Computed values

In2GeSiO7 [Cm]
functional: MACE-MPA-0 (machine-learned potential)
remark: without LO-TO splitting
highest phonon wavenumber at q = 0 (without LO–TO splitting): 1009 cm^-1

Pb2HfTiO6 [P4/mmm]
functional: MACE-MPA-0 (machine-learned potential)
remark: without LO-TO splitting
highest phonon wavenumber at q = 0 (without LO–TO splitting): 718 cm^-1

Ba2HfCrO6 [P4/mmm]
functional: SevenNet-l3i5 (machine-learned potential)
remark: without LO-TO splitting
highest phonon wavenumber at q = 0 (without LO–TO splitting): 525 cm^-1

MgHgSeTe [R3m]
functional: PBE+D3(BJ)
remark: without LO-TO splitting
highest phonon wavenumber at q = 0 (without LO–TO splitting): 262 cm^-1

In3Ga3As5Sb [Pm]
functional: PBE
remark: without LO-TO splitting
highest phonon wavenumber at q = 0 (without LO–TO splitting): 225 cm^-1

cubic barium titanate [Pm-3m]
functional: PBE
remark: without LO-TO splitting
highest phonon wavenumber at q = 0 (without LO–TO splitting): 452 cm^-1
measured: BaTiO3 (P4mm): highest zone-centre phonon 519 cm⁻¹ (polycrystal, Raman)

InGaAsSb [Pmm2], (001) plane strained biaxially by +1.5%
functional: PBEsol
remark: doubtful: the k-mesh, or the interpolation on it, may be too coarse; without LO-TO splitting
highest phonon wavenumber at q = 0 (without LO–TO splitting): 219 cm^-1

1T-titanium diselenide, (0001) plane strained biaxially by -1.6%
functional: LDA
remark: without LO-TO splitting
highest phonon wavenumber at q = 0 (without LO–TO splitting): 317 cm^-1

Ga2NP [P3m1], +2.4% uniaxial deformation along [0001], cell otherwise fixed
functional: r2SCAN
remark: without LO-TO splitting
highest phonon wavenumber at q = 0 (without LO–TO splitting): 548 cm^-1

ordered Ge0.375Si0.625 [Amm2], (001) plane strained biaxially by +3%
functional: Tersoff (force field)
remark: without LO-TO splitting
highest phonon wavenumber at q = 0 (without LO–TO splitting): 481 cm^-1

ZrTa2Nb2N5 [R-3m]
functional: PET-OMat-S (machine-learned potential)
remark: without LO-TO splitting
highest phonon wavenumber at q = 0 (without LO–TO splitting): 520 cm^-1

Cu2GaAlO4 [P-3m1]
functional: SevenNet-l3i5 (machine-learned potential)
remark: without LO-TO splitting
highest phonon wavenumber at q = 0 (without LO–TO splitting): 760 cm^-1

MoSi2-type Cr2Al, uniaxial strain ε = +1% along [110]
functional: PBEsol
remark: without LO-TO splitting
highest phonon wavenumber at q = 0 (without LO–TO splitting): 397 cm^-1

δ-hafnium nitride
functional: MACE-MPA-0 (machine-learned potential)
remark: without LO-TO splitting
highest phonon wavenumber at q = 0 (without LO–TO splitting): 397 cm^-1

Cd2MgZnSe4 [P2221]
functional: MACE-MPA-0 (machine-learned potential)
remark: without LO-TO splitting
highest phonon wavenumber at q = 0 (without LO–TO splitting): 278 cm^-1

cubic perovskite KMgF3 [Pm-3m], -1% biaxial strain in the (110) plane
functional: PBE
remark: without LO-TO splitting
highest phonon wavenumber at q = 0 (without LO–TO splitting): 461 cm^-1
measured: KMgF3 (Pm-3m): highest zone-centre phonon 457 cm⁻¹ (at room temperature, by far-infrared reflectivity, on a single crystal)

Cu8S7Se [P3m1]
functional: SevenNet-l3i5 (machine-learned potential)
remark: without LO-TO splitting
highest phonon wavenumber at q = 0 (without LO–TO splitting): 314 cm^-1

In2Ga3AlSb6 [Cm]
functional: SevenNet-l3i5 (machine-learned potential)
remark: without LO-TO splitting
highest phonon wavenumber at q = 0 (without LO–TO splitting): 268 cm^-1

ZnO [P42/mnm]
functional: LDA
remark: without LO-TO splitting
highest phonon wavenumber at q = 0 (without LO–TO splitting): 597 cm^-1
measured: ZnO (P63mc): highest zone-centre phonon 552 cm⁻¹ (the silent B1 mode, at 10 K, by inelastic neutron scattering, on a single crystal)

cubic double perovskite strontium zinc tungstate
functional: PBE
remark: without LO-TO splitting
highest phonon wavenumber at q = 0 (without LO–TO splitting): 833 cm^-1
measured: Sr2ZnWO6 (P21/c): highest zone-centre phonon 855 cm⁻¹ (powder, Raman)

CaAg2GeO4 [I-42m]
functional: LDA
remark: without LO-TO splitting
highest phonon wavenumber at q = 0 (without LO–TO splitting): 704 cm^-1

calcite-type scandium borate, +1.2% [0001]/[1-100] shear strain
functional: PBEsol
remark: doubtful: differences from other cells or methods may come from unequal k-meshes, smearings or other settings; without LO-TO splitting
highest phonon wavenumber at q = 0 (without LO–TO splitting): 1217 cm^-1

SnGeSiO6 [P2]
functional: SevenNet-l3i5 (machine-learned potential)
remark: without LO-TO splitting
highest phonon wavenumber at q = 0 (without LO–TO splitting): 1060 cm^-1

TiCuBi [P6_3/mmc]
functional: SevenNet-l3i5 (machine-learned potential)
remark: doubtful: it relaxed to a cell whose proportions differ from the given one's by over 8%; without LO-TO splitting
highest phonon wavenumber at q = 0 (without LO–TO splitting): 153 cm^-1

nickel oxide (NiO) [P4_2/mmc]
functional: PET-OMAD-S (machine-learned potential)
remark: without LO-TO splitting
highest phonon wavenumber at q = 0 (without LO–TO splitting): 669 cm^-1
measured: NiO (R-3m): highest zone-centre phonon 398.6 cm⁻¹ (295 K, infrared reflectivity)

HfTa3O8 [Cmmm]
functional: MACE-MPA-0 (machine-learned potential)
remark: without LO-TO splitting
highest phonon wavenumber at q = 0 (without LO–TO splitting): 592 cm^-1

ordered PbGe1.5Si3.5 [Cm]
functional: SevenNet-l3i5 (machine-learned potential)
remark: without LO-TO splitting
highest phonon wavenumber at q = 0 (without LO–TO splitting): 461 cm^-1

YScN2 [P4/mmm], +5.4% [001]/[110] shear strain
functional: PBE
remark: without LO-TO splitting
highest phonon wavenumber at q = 0 (without LO–TO splitting): 513 cm^-1

tin diselenide (SnSe2), nanosheet, ε_biax = +6% in plane
functional: PET-OMAD-S (machine-learned potential)
remark: without LO-TO splitting
highest phonon wavenumber at q = 0 (without LO–TO splitting): 227 cm^-1

ordered Hf0.5Zr0.5N [P-6m2]
functional: PBE
remark: without LO-TO splitting
highest phonon wavenumber at q = 0 (without LO–TO splitting): 632 cm^-1

ordered HfS0.5Se1.5 [P3m1]
functional: PBE+D3(BJ)
remark: without LO-TO splitting
highest phonon wavenumber at q = 0 (without LO–TO splitting): 303 cm^-1

MgGeNAs [P3m1]
functional: r2SCAN
remark: without LO-TO splitting
highest phonon wavenumber at q = 0 (without LO–TO splitting): 703 cm^-1